DFT results

| Formula | Symmetry | experiment | Functional | Formation energy [eV/atom] |
|---|---|---|---|---|
| LaMo5ReSe2S6 | P1 | - | DFT (r2SCAN) | -1.05 |
| MnTiO3 | Pnma | MnTiO3 (R-3): formation enthalpy -1355.6 kJ/mol (298 K) | r²SCAN+U | -2.79 |
| CuFeSrAs2 | #66 | - | DFT (r2SCAN) | -0.64 |
| Ga3SiAsTeSe2 | #156 | - | vdW-DF3-opt2 | -0.34 |
| ZrRuTe | F-43m | - | DFT (r2SCAN) | -0.83 |
| SnCd2SiAs4 | #82 | - | hybrid DFT (HSE06) | -0.18 |
| Au7Pd5 | #65 | - | DFT (r2SCAN) | -0.10 |
| TiCdCu2S4 | #7 | - | DFT (r2SCAN) | -0.86 |
| Heusler SnPt2Sc | - | - | DFT (r2SCAN) | -0.93 |
| Pd2K2Ge | #71 | - | DFT (r2SCAN) | -0.23 |
| YbSn3 | Pm-3m | formation enthalpy -42.1 kcal/mol (AuCu3 type) | DFT (r2SCAN) | -0.42 |
| Ta2O9Se2 | #12 | - | r²SCAN+D4 | -2.05 |
| Nb4Ta2Ca3O12 | #25 | - | DFT (r2SCAN) | -2.92 |
| Al2Pd5Hf | #139 | - | DFT (r2SCAN) | -0.90 |
| RaSrCu4O8 | Cmmm | - | hybrid DFT (HSE06) | -1.20 |
| Zr2CTe | #166 | - | DFT (PBEsol) | -0.94 |
| Al5Au3Lu2 | #36 | - | DFT (r2SCAN) | -0.68 |
| BeAg2SiO4 | #1 | - | DFT (r2SCAN) | -1.93 |
| Hg11Ca9O20 | #2 | - | r²SCAN0 | -1.66 |
| WHfLi2N4 | #31 | - | DFT (r2SCAN) | -1.13 |
| Sn3MgSe4S2Cl2 | #164 | - | r²SCAN+rVV10 | -0.90 |
| WSrON2 | #33 | - | r²SCANh | -1.58 |
| Al2Zn2SrGe2 | #166 | - | DFT (r2SCAN) | -0.19 |
| wurtzite CdO | P63mc | CdO (fcc, Fm-3m): formation enthalpy -258.2 kJ/mol (298 K) | DFT (r2SCAN) | -1.18 |
| Ir2BaB2 | #70 | - | DFT (r2SCAN) | -0.61 |
| TaNi2Nd3O9 | #14 | - | r²SCAN+U | -3.02 |
| TaZr7N8 | #187 | - | DFT (r2SCAN) | -1.83 |
| V3Nb2Si | #194 | - | DFT (r2SCAN) | -0.36 |
| germanium(II) oxide | #146 | GeO (phase not stated): formation enthalpy -255.4 kJ/mol (298 K) | DFT (r2SCAN) | -1.18 |
| ferrous oxide | #131 | FeO (Fm-3m): formation enthalpy -272 kJ/mol (powder, tabulated thermochemical value) | r²SCAN+U | -1.38 |
| BiPd | #194 | - | r²SCAN+rVV10 | -0.31 |
| Pt3Ti5 | #193 | - | DFT (r2SCAN) | -0.85 |